Experimentally, BN (R3m) has an optical gap of 6.15 eV (film, 1 layer, 4 K, deep-UV reflectance contrast). Calculations on a two-dimensional crystal of r-boron nitride (space group R3m, #160) (3-layer-thick film) with HSE06@PBE yield a calculated band-gap energy of 5.57 eV.
With DFT-PBE, we obtain for the neutral V_{N} defect (site 1 of 2) in Ti₄CN₃ (space group Cmmm, #65) (32 atoms/cell) a density of states within about 0.4 eV of the Fermi energy of 0.368 states/eV per atom.
With DFT-PBE, we obtain for the Cd_{Al} defect in Sc₂InAl₂N₅ (space group R-3m, #166) (1/8 substitution) a substitution energy E_sub of 5.12 eV.
Calculations on Hf₃Zr₃Pd₂Si₈ (space group Pm, #6) with DFT-PBE yield a density of states within about 0.4 eV of the Fermi energy of 0.404 states/eV per atom.
Experiment gives AgBr (Fm-3m) an electron affinity of 3.5 eV. With DFT-PBE, we obtain for a (11-20) slab of wurtzite silver monobromide (film thickness 4.4 Å) an electron affinity (EA) of 3.68 eV.
Calculations on the P_{S} defect (next to 3 Nb) in TaNbSeSTe₂ (space group P3m1, #156) (1/6 substitution) with rev-vdW-DF2 yield a density of states within about 0.4 eV of the Fermi energy of 0.741 states/eV per atom.
With DFT-PBE, we obtain for the Si_{Al} defect in Ag₂AlGaTe₄ (space group I-4, #82) (1/4 substitution) a substitution energy E_sub of 1.83 eV.
With BLYP, we obtain for a (110) slab of NbN (niobium(III) nitride) (space group I4₁md, #109) (film thickness 6.1 Å) a valence band maximum below the vacuum level of 2.29 eV.
With DFT-r2SCAN, we obtain for the Ge_{Si} defect (10-fold site) in Ti₃NiSi₄ (space group Pm, #6) (25% Ge-doped) a density of states within about 0.4 eV of the Fermi energy of 0.480 states/eV per atom.
With DFT-PBE, we obtain for a (010) slab of TiPtGe₂ (space group Pmc2₁, #26) (film thickness 12.9 Å) a calculated band-gap energy of 0.00 eV.
With DFT-PBEsol, we obtain for Ba substituting for Sr in SrNb3O6 (space group R3m) (1 in 7) a substitution energy E_sub of 0.11 eV.
Calculations on a (11-20) slab of CoPd (space group R-3m, #166) (film thickness 9.4 Å) with optB86b-vdW yield a WF of 4.67 eV.
Calculations on a (11-20) slab of Li₂TaNbO₆ (space group R-3, #148) (film thickness 5.2 Å) with HSE06@PBE yield a valence band maximum below the vacuum level of 8.08 eV.
Experimentally, CuCrS2 (R3m) has an ordered moment of 2.37 μB (for Cr, by neutron diffraction). With WC, we obtain for CuCrS2 (space group R3m) a largest single-site spin moment (m_max) of 2.653 μB.
Calculations on Bi substituting for Sn in SnSiO4 (space group Cmmm) (under +2% of biaxial strain in the (001) plane ({001} on the underlying tetragonal axes), 1 in 4) with DFT-r2SCAN (remark: doubtful: it includes the strain energy of another functional's geometry) yield a substitution energy E_sub of 3.86 eV.
In the lab, NiAs2 (Pa-3) shows a = 5.77 Å (diffraction) and a density of 7.24 g/cm³ (pyrite, 298 K). With DFT-PBE, we obtain for pyrite-type NiAs2 (space group Pa-3) a lattice constant a of 5.796 Å, a D_calc of 7.113 g cm⁻³, an average distance from each atom to its closest neighbor of 2.406 Å and a min. internuclear distance of 2.406 Å.
Calculations on a (11-20)-oriented slab of TaN (tantalum(III) nitride) (film thickness ~7 Å) with DFT-PBE yield a WF of 4.00 eV.
In experiments on WO2 (P21/c), the work function is 4.95 eV. Calculations on a (100) slab of rutile tungsten(IV) oxide (space group P4₂/mnm, #136) (film thickness 12.5 Å) with DFT-PBEsol yield a WF of 6.02 eV.
With SevenNet-0 (machine-learned potential), we obtain for GaAlNAs (space group P3m1, #156) a volume per atom of 17.2 Å^3/atom.
With DFT-PBEsol, we obtain for a (110)-oriented slab of GaSb (gallium(III) antimonide) (~9 Å thick, outermost Sb replaced by As) an electron affinity (EA) of 4.09 eV.
Calculations on a (10-10) slab of 2H-aluminum monophosphide (film thickness 6.7 Å) with DFT-PBEsol yield a surface formation energy of 0.85 J m⁻².
Experiment gives the (001) surface of TiO2 (P42/mnm) an ionisation energy of 7.36 eV (single crystal, (001) face, photoelectron spectroscopy). With WC, we obtain for the (001) surface of rutile TiO2 (space group P42/mnm) (8.9 Å film) a valence band maximum below the vacuum level of 6.35 eV.
With SevenNet-l3i5 (machine-learned potential), we obtain for Zr substituting for Ta in GdTaO4 (space group P2/c) (1 in 4) a substitution energy E_sub of 1.11 eV.
Calculations on a (100) slab of PtCoAl (space group I4mm, #107) (film thickness 5.5 Å) with DFT (LDA) (remark: doubtful: it includes the strain energy of another functional's geometry) yield a surface formation energy of 2.19 J m⁻².
With DFT-PBEsol, we obtain for In3PAsSb (space group P3m1) a lattice constant a of 4.356 Å and a unit-cell edge length c of 10.71 Å.
Calculations on a (11-20) slab of Al₂PSb (space group R3m, #160) (film thickness 4.1 Å) with DFT-HSE06 yield a calculated band-gap energy of 2.55 eV.
Calculations on a two-dimensional crystal of alpha-tin(II) oxide (4-layer-thick film) with PBE+D3(BJ) yield a cleavage energy E_cl of 0.58 J m⁻².
With TPSS, we obtain for the neutral V_{Si} defect (site 1 of 2) in GeSi₃O₈ (space group P2/m, #10) (48 atoms/cell) (remark: doubtful: the moment doesn't fit the electron count, so bands are partly filled on this k-mesh) a net magnetic moment of the simulation cell (spin only) of 3.317 μB and a largest single-site spin moment (m_max) of 0.390 μB.
Calculations on a (110) slab of Cd₂SSe (space group P4/mmm, #123) (film thickness 11.1 Å) with DFT-PBEsol (remark: doubtful) yield a density of states within about 0.2 eV of the Fermi energy of 0.091 states/eV per atom.
With DFT-PBEsol, we obtain for La substituting for Sr (4-fold site) in Sr5Si2Se (space group P4/mmm) (20% La) a lattice constant a of 4.635 Å, a unit-cell edge length c of 11.54 Å, a mean distance between the dopant and its 4 nearest neighbours of 3.278 Å and a per-atom volume change ΔV/V_0 of -4.827 %.
Calculations on the neutral V_{Mn} defect in Heusler MnNi₂Si (32 atoms/cell) with DFT-PBEsol yield a density of states within about 0.4 eV of the Fermi energy of 0.680 states/eV per atom, a spin polarisation in the vicinity of the Fermi level of -28.52 %, a net magnetic moment of the simulation cell (spin only) of 26.59 μB and a largest single-site spin moment (m_max) of 3.225 μB.
With DFT-r2SCAN, we obtain for rocksalt tantalum(IV) carbide (space group Fm-3m, #225) (remark: doubtful) a density of states within about 0.4 eV of the Fermi energy of 0.296 states/eV per atom.